MoVN2 in P312 by DFT (PBEsol) (remark: without LO-TO splitting) => ω_max(Γ) 657 1/cm
Nb3MoC2N2 in P3m1 by vdW-DF-cx => near-Fermi-level density of states (DOS, window half-width ≈ 0.2 eV) 0.309 states/eV per atom
In3Ga2P2As3 in C2, on the lattice of In3Ga2P2Sb3 by r2SCAN+D3(BJ)+SOC => theoretical band gap Eg 0.00 eV
AlPt3 in Pm-3m, biaxially strained by -2.4% in the (001) plane by hybrid DFT (HSE06) => theoretical band gap Eg 0.00 eV
TlIn3H4Te4 in P1 by r2SCAN+D3(BJ) (remark: without LO-TO splitting) => ω_max(Γ) 4342 1/cm
V3TiC2N2 in I4/mmm by HSE12s => near-Fermi-level density of states (DOS, window half-width ≈ 0.2 eV) 0.496 states/eV per atom
AcSr2NaTe2Se2 in P2/m, uniaxial strain ε = +3% along [010] by hybrid DFT (HSE06) => theoretical band gap Eg 2.04 eV
Mo, biaxially strained by -1.6% in the (110) plane by WC => near-Fermi-level density of states (DOS, window half-width ≈ 0.2 eV) 0.634 states/eV per atom, average electron speed at the Fermi level 7.935 10⁵ m/s, intraband plasma frequency ωp (isotropic average) 8.815 eV, ρ0λ averaged over transport directions 5.875 10⁻¹⁶ Ω m²; vs experiment: Mo (Im-3m): product of resistivity and mean free path 7.7 10⁻¹⁶ Ω m² (film, 295 K, by Fuchs' model, Fuchs-Sondheimer fit of resistivity against thickness); unstrained Mo (Im-3m): plasma energy 7.2 eV (295 K, Drude fit)
Ba2ScO3 in Immm, +1.5% uniaxial strain along [001] by DFT (r2SCAN) (remark: without LO-TO splitting) => ω_max(Γ) 453 1/cm
Ga2AlMoSc2 in C2/m by hybrid DFT (HSE06) => polycrystalline longitudinal sound velocity 6.241 km/s, transverse elastic wave velocity in the polycrystal 3.646 km/s, Debye characteristic temperature from elastic data 462.1 K
SnRu2Zr in Fm-3m, biaxially strained by +0.5% in the (001) plane by HISS (remark: doubtful) => theoretical min. direct gap 0.844 eV
Te2As2S in R-3m by PET-MAD-S 1.6+D3(BJ) (machine-learned potential) => K0 32 GPa
NbCo2Cu in Fm-3m by HSE03 (remark: doubtful: a missing or small moment may come from starting with too little spin, or none) => near-Fermi-level density of states (DOS, window half-width ≈ 0.2 eV) 0.199 states/eV per atom, average electron speed at the Fermi level 3.638 10⁵ m/s, Hill-averaged shear modulus GH 83.15 GPa, aggregate Young's modulus Y (VRH) 222.2 GPa, C11 278.6 GPa, C12 199.7 GPa
PdCsBr3 in C2/m, biaxially strained by +4.5% in the (100) plane by DFT (r2SCAN) => distance from Br to its farthest first-shell neighbor 2.465 Å, lattice strain perpendicular to the (100) planes -4.462 %
Ni2Te in P63/mmc by DFT (PBEsol) => frequency of the lowest Γ-point optical mode (negative values denote imaginary frequencies) 88.25 1/cm
Mg2SO in Cmmm, +3.6% shear strain between [010] and [100] by DFT (r2SCAN) => theoretical min. direct gap 2.799 eV
NiPtSi in P3m1, uniaxial strain ε = +2.4% along [1-100] by DFT (r2SCAN) => average Poisson strain -0.938 %
AgScSe2 in P2/m by TASK => electron effective mass m* 0.80 m_e
Al3GaN4 in P3m1, uniaxial strain ε = +1.5% along [0001] by DFT (r2SCAN) => average Poisson strain -0.273 %
Ruddlesden-Popper Ba2SnO4 in I4/mmm, +0.5% uniaxial strain along [001] by PET-OMAD-S (machine-learned potential) => strain energy 0.180 meV per atom, uniaxial tensile stress (negative in compression) 0.730 GPa
In2Cd5S8 in I-4m2 by r2SCAN+D3(BJ)-ATM => hole effective mass (harmonic mean over directions) 0.537 m_e
HfTiSe2Te2 in Pm by BEEF-vdW => heat of formation -0.97 eV per atom
W3Ti in P2/m by HSE03+SOC => theoretical band gap Eg 0.00 eV
CuLi2RbS2 in I4/mmm by hybrid DFT (HSE06) => theoretical band gap Eg 3.75 eV
Al3IrTi2 in R-3m by DFT (r2SCAN) => near-Fermi-level density of states (DOS, window half-width ≈ 0.2 eV) 0.653 states/eV per atom
In2Ga4PAs5 in P3m1 by DFT (r2SCAN) => a-axis lattice constant 4.073 Å, c 20.20 Å, density 5.230 g/cm^3, mean nearest-neighbour (NN) spacing 2.464 Å
Sn3CuLa in I4mm by revTPSS => heat of formation -0.44 eV per atom
AlLaNi2As2 in P-3m1 by LDA (VWN) => near-Fermi-level density of states (DOS, window half-width ≈ 0.2 eV) 0.151 states/eV per atom
AlAuZr in P-6m2 by v2-sregTM => theoretical band gap Eg 0.00 eV
ZnCd2MgTe4 in P-42m by TASK => theoretical min. direct gap 2.523 eV
Al2Ga3N5 in I-4m2, external pressure of 6 GPa by TPSS => theoretical band gap Eg 2.61 eV; vs experiment: Al0.4Ga0.6N (alloy, wurtzite, P63mc): band gap 4.22 eV (film, 295 K, optical transmission)
MnRb2I4 in I4/mmm by DFT (PBEsol) => average volume per atom 40.9 Å^3/atom